Crystal; Symmetry; expt.; Functional; Average volume per atom [Å³ per atom]
Co6Ga6Zr; Immm, orthorhombic; -; r²SCAN; 13.3
BaPbTl; P3m1, trigonal; -; r²SCAN; 37.3
beta-AsRh2; -; -; PBE; 14.6
Ag2BeSiO4; I-4; -; PBEsol; 11.0
AuF4Fe; Pmna, orthorhombic; -; r2SCAN+U; 15.4
SSeSn2; P21/m, monoclinic; -; vdW-DF-cx; 25.0
Li4Cr3MoO8; R-3m; -; HSE06; 9.0
Sr(OH)2·2H2O; Fmm2, orthorhombic; -; r2SCAN+rVV10; 9.9
Re7Si6U4; Im-3m, cubic; volume = 16.36 Å³/atom (diffraction); PBE; 16.5
La4O4Se3; Amm2; volume = 21.02 Å³/atom (298 K, diffraction); PBE; 21.4
AlMg2Ni3; R-3m, rhombohedral; -; r²SCAN; 13.6
AgCl3; P-3m1, trigonal; -; PBE; 34.2